DFT results

Rh3Ru5 [Amm2, No. 38] by PBEsol -> average volume per atom 13 Å³ per atom
Sc2InGaN4 [Amm2], -2.4% uniaxial strain along [100] by PBEsol -> calculated smallest direct gap 2.010 eV
B2GaAl2N5 [I-4m2] by HSE06 -> calculated band-gap energy 3.9 eV
Na2GeTeO6 [R-3] by r²SCAN -> min. optical phonon freq. at Γ (imag. as negative) 92.20 cm⁻¹
Li2SiF6 [P-31m] by TM -> electron band mass 0.69 m0
ZnS [P63mc] by r²SCAN -> average volume per atom 20 Å³ per atom; vs measured: volume = 19.78 Å³/atom (16-layer polytype, diffraction)
PtZrGe [F-43m, No. 216], ε_biax = -1.5% in the (001) plane by r²SCAN-L -> energy relative to the unstrained structure 5.010 meV atom⁻¹, average in-plane stress (tensile positive) -2.684 GPa
Al2PtNi [Fm-3m, No. 225] by PET-OMat-S (machine-learned potential) -> average volume per atom 13 Å³ per atom